Calculated properties

* alpha-Cr2Zr, +1.5% equibiaxial strain in (111): DFT (r2SCAN) density of electronic states g(E) within roughly 0.2 eV on either side of the Fermi level 0.615 states/eV per atom, energy relative to the unstrained structure 4.611 meV/atom, average in-plane stress (σxx + σyy)/2 (tensile > 0) 3.363 GPa
* intermetallic Ba3ScPt4 in P4/mmm, #123: hybrid DFT (HSE06) density of electronic states g(E) within roughly 0.2 eV on either side of the Fermi level 0.245 states/eV per atom
* Sr2Pd4Si3 in I-4m2: DFT (PBEsol) (remark: doubtful) density of electronic states g(E) within roughly 0.2 eV on either side of the Fermi level 0.711 states/eV per atom
* CaAuGa6 in P4/mmm: hybrid DFT (HSE06) density of electronic states g(E) within roughly 0.2 eV on either side of the Fermi level 0.234 states/eV per atom
* titanium molybdenum tantalum carbide (TiMoTaC3) in P3m1, #156, under uniaxial strain of -1% in the [0001] direction: rSCAN density of electronic states g(E) within roughly 0.2 eV on either side of the Fermi level 0.390 states/eV per atom
* intermetallic Fe5Co2Pd in I-4m2, #119, +1% equibiaxial strain in (001): DFT (r2SCAN) density of electronic states g(E) within roughly 0.2 eV on either side of the Fermi level 0.697 states/eV per atom, spin polarization near the Fermi level -65.10 %, maximum site-projected spin moment 2.930 μB
* hafnium aluminum sulfide (HfAlS2) in R-3m, #166, keeping the HfInS2 lattice: DFT (PBEsol) density of electronic states g(E) within roughly 0.2 eV on either side of the Fermi level 0.415 states/eV per atom, average Fermi velocity 5.896 10⁵ m/s, elastic tensor component C11 89.35 GPa, elastic tensor component C12 20.18 GPa, elastic tensor component C13 -12.02 GPa, elastic tensor component C33 26.24 GPa
* intermetallic Au3In in I4/mmm, #139: WC density of electronic states g(E) within roughly 0.2 eV on either side of the Fermi level 0.317 states/eV per atom, average Fermi velocity 11.18 10⁵ m/s
* lanthanum lutetium iridium telluride (LaLu5IrTe2) in Amm2, #38: MS-PBEl density of electronic states g(E) within roughly 0.2 eV on either side of the Fermi level 0.775 states/eV per atom
* purple gold (Al2Au), +2% strain along [110], no Poisson relaxation: hybrid DFT (HSE06) density of electronic states g(E) within roughly 0.2 eV on either side of the Fermi level 0.260 states/eV per atom, average Fermi velocity 12.70 10⁵ m/s
* intermetallic ZrTiCo2 in Fm-3m, #225, -0.8% equibiaxial strain in (111): N12 density of electronic states g(E) within roughly 0.2 eV on either side of the Fermi level 1.268 states/eV per atom, average Fermi velocity 2.882 10⁵ m/s, spin polarization near the Fermi level -4.40 %, maximum site-projected spin moment 0.603 μB, energy relative to the unstrained structure 0.950 meV/atom, average in-plane stress (σxx + σyy)/2 (tensile > 0) -1.074 GPa
* Nb3TiCN3 in R3m, #160, (10-10)-plane biaxial strain: -4.5%, cell clamped out of plane: rev-vdW-DF2 density of electronic states g(E) within roughly 0.2 eV on either side of the Fermi level 0.355 states/eV per atom
* intermetallic LuRuZn4 in F-43m, #216: OFR2 (remark: doubtful: the average over energy may be far from the value at the Fermi level itself, and can even change the other way) density of electronic states g(E) within roughly 0.2 eV on either side of the Fermi level 0.595 states/eV per atom
* Fe3Sn in P63/mmc, +1% uniaxial strain along [1-100], other dimensions held: hybrid DFT (HSE06) density of electronic states g(E) within roughly 0.2 eV on either side of the Fermi level 0.288 states/eV per atom, spin polarization near the Fermi level -17.56 %, maximum site-projected spin moment 2.968 μB [observed: unstrained Fe3Sn (P63/mmc): ordered moment = 2.2 μB (for Fe, saturation magnetisation)]
* V2Se in P4/nmm: HSEsol density of electronic states g(E) within roughly 0.2 eV on either side of the Fermi level 0.470 states/eV per atom
* intermetallic TiRuFeAl in F-43m, #216: SCAN+rVV10 density of electronic states g(E) within roughly 0.2 eV on either side of the Fermi level 0.814 states/eV per atom, average Fermi velocity 2.539 10⁵ m/s, spin polarization near the Fermi level -73.23 %, maximum site-projected spin moment 1.140 μB
* AgCu8 in R-3: DFT (r2SCAN) (remark: doubtful) density of electronic states g(E) within roughly 0.2 eV on either side of the Fermi level 0.286 states/eV per atom
* yttrium gold antimonide (Y4Au3Sb) in I4/mmm, #139, keeping the Ca4Au3Sb lattice: DFT (LDA) density of electronic states g(E) within roughly 0.2 eV on either side of the Fermi level 0.889 states/eV per atom
* intermetallic TaMnGa in I4mm, #107: hybrid DFT (HSE06) density of electronic states g(E) within roughly 0.2 eV on either side of the Fermi level 0.465 states/eV per atom, spin polarization near the Fermi level -8.89 %, maximum site-projected spin moment 3.091 μB
* PdSn3 in Pmmn, +1% biaxial strain in the (001) plane, other dimensions held: DFT (PBEsol) (remark: doubtful: the k-mesh, or the interpolation on it, may be too coarse) density of electronic states g(E) within roughly 0.2 eV on either side of the Fermi level 0.457 states/eV per atom
* Pb2Ge3C in P3m1: BLYP density of electronic states g(E) within roughly 0.2 eV on either side of the Fermi level 0.203 states/eV per atom
* intermetallic NbSn in P2_13, #198: DFT (LDA) density of electronic states g(E) within roughly 0.2 eV on either side of the Fermi level 0.522 states/eV per atom
* W2TaS2Se4 in P3m1, #156, at 1 GPa: HSE06+D3(BJ) density of electronic states g(E) within roughly 0.2 eV on either side of the Fermi level 0.226 states/eV per atom
* lead titanium bismuth selenide (Pb2TiBiSe6) in R-3, #148, -1% equibiaxial strain in (0001): DFT (r2SCAN) density of electronic states g(E) within roughly 0.2 eV on either side of the Fermi level 0.489 states/eV per atom, energy relative to the unstrained structure 0.819 meV/atom, average in-plane stress (σxx + σyy)/2 (tensile > 0) -0.467 GPa
* uranium iridium boride (UIr3B2) in P6/mmm, #191, under uniaxial strain of +1% in the [0001] direction: DFT (PBEsol) density of electronic states g(E) within roughly 0.2 eV on either side of the Fermi level 1.156 states/eV per atom, spin polarization near the Fermi level 75.27 %, maximum site-projected spin moment 1.782 μB, energy relative to the unstrained structure 0.790 meV/atom, longitudinal stress in uniaxial tension (+) or compression (−) 2.201 GPa
* intermetallic NbFe3 in Pm-3m, #221, keeping the VFe3 lattice: MS-B86bl density of electronic states g(E) within roughly 0.2 eV on either side of the Fermi level 0.591 states/eV per atom, average Fermi velocity 4.573 10⁵ m/s, spin polarization near the Fermi level -39.07 %, maximum site-projected spin moment 0.966 μB
* uranium iron sulfide (UFeS3) in Cmcm, #63, +2.4% strain along [001], no Poisson relaxation: OFR2 density of electronic states g(E) within roughly 0.2 eV on either side of the Fermi level 0.678 states/eV per atom, spin polarization near the Fermi level 97.38 %, maximum site-projected spin moment 1.945 μB
* lanthanum gold mercury silicide (La2AuHgSi2) in P-6m2, #187: rSCAN density of electronic states g(E) within roughly 0.2 eV on either side of the Fermi level 0.641 states/eV per atom
* vanadium germanide (V5Ge) in P-62m, #189, keeping the Ti5Ge lattice: r2SCAN+rVV10 density of electronic states g(E) within roughly 0.2 eV on either side of the Fermi level 1.561 states/eV per atom
* intermetallic Ni3Cu2Ga in Cmmm, #65, +3% strain along [001], no Poisson relaxation: DFT (LDA) density of electronic states g(E) within roughly 0.2 eV on either side of the Fermi level 0.614 states/eV per atom
* intermetallic Y3AgCd2 in P-3m1, #164: HSEsol density of electronic states g(E) within roughly 0.2 eV on either side of the Fermi level 0.623 states/eV per atom
* PbZnTe2 in P4/mmm: DFT (r2SCAN) density of electronic states g(E) within roughly 0.2 eV on either side of the Fermi level 0.305 states/eV per atom